PET-OMat-S (machine-learned potential) run on MgPtAs [F-43m] finished: lowest optical phonon at the zone centre (negative if imaginary) = 96.59 cm⁻¹
HISS run on ordered GaP0.6Sb0.4 [R3m, rhombohedral], -0.8% strain applied along the [11-20] axis finished: calculated band gap = 0.77 eV
PBEsol+D3(BJ) run on Na4Br3F [Pm-3m] finished: transverse speed of sound in a polycrystal = 2.206 km/s, elastic Debye temperature = 259.6 K
WC run on VAgAl2 [P4/mmm] (remark: doubtful) finished: mean Fermi velocity = 3.796 10⁵ m/s
DFT (PBEsol) run on Al6N2P3As [P3m1, trigonal] finished: lowest optical phonon at the zone centre (negative if imaginary) = 50.42 cm⁻¹
hybrid DFT (HSE06) run on Ca2CuS3 [Immm, orthorhombic] (remark: without LO-TO splitting) finished: highest zone-center phonon frequency = 376 cm-1
SCAN+rVV10 run on HfTaV2Ge2 [P4mm, tetragonal] finished: density of states within about 0.4 eV of the Fermi level = 0.423 states/eV per atom
MACE-MPA-0 (machine-learned potential) run on Ta3Rh5 [Cmmm, orthorhombic], (001) plane strained biaxially by +1.6% finished: lowest optical phonon at the zone centre (negative if imaginary) = 83.49 cm⁻¹
r²SCAN+D3(BJ) run on GaSeF [P2_1/m, monoclinic] finished: density = 4.460 g/cm³, lattice constant b = 3.786 Å
MACE-MPA-0 (machine-learned potential) run on Ni3PdIn4 [Im-3m, cubic] finished: volume = 16.3 Å³/atom
DFT (PBEsol) run on Ag2Al2TeSe3 [C2, monoclinic] finished: lowest optical phonon at the zone centre (negative if imaginary) = 25.50 cm⁻¹
optB88-vdW run on BaTaN2 [R-3m] finished: formation energy = -1.15 eV/atom
hybrid DFT (HSE06) run on Ag2GeTe2Se [Cmc21] finished: volume = 29.6 Å³/atom
DFT (r2SCAN) run on alpha-copper gallium oxide, (10-10) plane strained biaxially by +0.5% finished: volume = 11.0 Å³/atom; vs measured: unstrained CuGaO2 (R-3m): volume 11.32 Å³/atom (diffraction)
DFT (PBEsol) run on MgZnHg4S5Se [Cm, monoclinic] finished: formation energy = -0.48 eV/atom
PET-OMat-S (machine-learned potential) run on Ge3Sn3S4Se2 [P3m1, trigonal] finished: elastic constant C44 = 22.98 GPa, Poisson's ratio (Hill average) = 0.281, longitudinal speed of sound in a polycrystal = 3.438 km/s, transverse speed of sound in a polycrystal = 1.898 km/s, elastic Debye temperature = 217.8 K
mBEEF run on KCoSe2 [R3m, rhombohedral] finished: mean electron effective mass = 0.49 m_e
DFT (r2SCAN) run on K2CaCdSb2 [P-4m2, tetragonal], -1.2% strain applied along the [100] axis finished: calculated smallest direct gap = 1.091 eV
DFT (LDA) run on Ga3AlAsSb3 [P3m1, trigonal], -3% strain applied along the [11-20] axis finished: volume = 26.1 Å³/atom
DFT (PBEsol) run on Li4OI2 [I4/mmm] (remark: doubtful) finished: hole mass (harmonic mean over directions) = 1.065 m_e
M05-2X run on SmYO2Br2 [Imma, orthorhombic], (001) plane strained biaxially by +1% finished: calculated band gap = 8.16 eV
DFT (r2SCAN) run on Mg4IrPdIn2 [P-6m2, hexagonal] finished: density = 6.644 g/cm³, mean distance to the nearest neighbour = 2.718 Å, lattice constant a = 4.621 Å, lattice constant c = 8.454 Å, mean distance from the Pd site to its 11 nearest neighbours = 2.908 Å
HISS+SOC run on BaCu2Se2 [P-3m1, trigonal], lattice fixed to that of SrCu2Se2 finished: calculated smallest direct gap = 2.374 eV; vs measured: BaCu2Se2 (Pnma): optical gap 1.8 eV (roughly, at room temperature, by optical transmission and diffuse reflectance, on a polycrystal)
DFT (PBEsol) run on Ni3Sn [I4/mmm, tetragonal] finished: phonon-limited resistivity at 300 K = 7.2 μΩ cm; vs measured: Ni3Sn (P63/mmc): resistivity 6.5 μΩ cm (single crystal, 300 K, resistivity with current along c)
DFT (PBEsol) run on LaRuGa5 [P4/mmm, tetragonal] finished: elastic constant C44 = 61.02 GPa, Poisson's ratio (Hill average) = 0.248, longitudinal speed of sound in a polycrystal = 4.767 km/s, transverse speed of sound in a polycrystal = 2.761 km/s, elastic Debye temperature = 341.8 K
MACE-MPA-0 (machine-learned potential) run on InGaNAs [P3m1, trigonal] finished: elastic constant C44 = 29.31 GPa, Poisson's ratio (Hill average) = 0.324, longitudinal speed of sound in a polycrystal = 4.609 km/s, transverse speed of sound in a polycrystal = 2.351 km/s, elastic Debye temperature = 290.3 K
DFT (LDA) run on CsRb2At3 [P-3m1], +1% biaxial strain in the (0001) plane finished: volume = 51.1 Å³/atom
rVV10 run on PtZrSe3Te [P3m1, trigonal] finished: formation energy = -0.71 eV/atom
DFT (PBEsol) run on MgHf2C [P6_3/mmc, hexagonal] finished: phonon-limited resistivity at 300 K = 25.7 μΩ cm
DFT (PBEsol) run on ordered BaTe0.25S0.75 [Pm-3m, cubic] finished: formation energy = -1.98 eV/atom
SevenNet-0 (machine-learned potential) run on LiGaSSe [I2_12_12_1, orthorhombic], (010) plane strained biaxially by -3% finished: volume = 21.6 Å³/atom
hybrid DFT (HSE06) run on Pt3Se8 [R-3, rhombohedral] finished: density of states within about 0.4 eV of the Fermi level = 0.299 states/eV per atom, shear modulus (Hill average) = 37.52 GPa, Young's modulus (Hill average) = 96.90 GPa, elastic constant C11 = 134.2 GPa, elastic constant C12 = 64.48 GPa, elastic constant C13 = 50.20 GPa